| compound | space group | functional | mean atomic volume [Å^3/atom] | expt. |
|---|---|---|---|---|
| ilmenite-type TiSnO3 | - | r2SCAN+rVV10 | 15.2 | - |
| CdZnSi2As4 | I-4 | r2SCAN+rVV10 | 22.4 | - |
| B11 TiAg | P4/nmm, tetragonal | r²SCAN | 17.1 | TiAg (P4/mmm): volume = 17.17 Å³/atom (diffraction) |
| rhombohedral Li2Ta4O11 | R-3c, rhombohedral | HSE | 12.0 | - |
| orthorhombic Pb3Ti2O7 | Imm2, orthorhombic | r²SCAN | 14.6 | - |
| rhombohedral NaBaY(BO3)2 | R-3, rhombohedral | r²SCAN | 13.5 | - |
| cubic V4W3Al | Im-3m, cubic | r²SCAN | 14.3 | - |
| Na5Fe3As2O10 | P1 | r2SCAN+U | 11.0 | - |
| tetragonal Ti2Al3 | P4/m, tetragonal | r²SCAN | 15.9 | - |
| monoclinic W17O47 | P2/m, monoclinic | r2SCAN+U | 13.6 | volume = 13.41 Å³/atom (diffraction) |
| Pt3In4 | R-3m | r²SCAN | 19.5 | - |
| MgZnS2 | P-4m2 | r²SCAN | 21.1 | - |
| orthorhombic LiNdTi2O6 | Pmc21, orthorhombic | r²SCAN | 11.2 | - |
| SrAlTaO5 | C2/c | r²SCAN | 13.3 | - |
| Sc4Ru7Ge6 | Im-3m | r²SCAN | 15.7 | - |
| orthorhombic CaCoSi2 | Cmcm, orthorhombic | r²SCAN | 16.6 | - |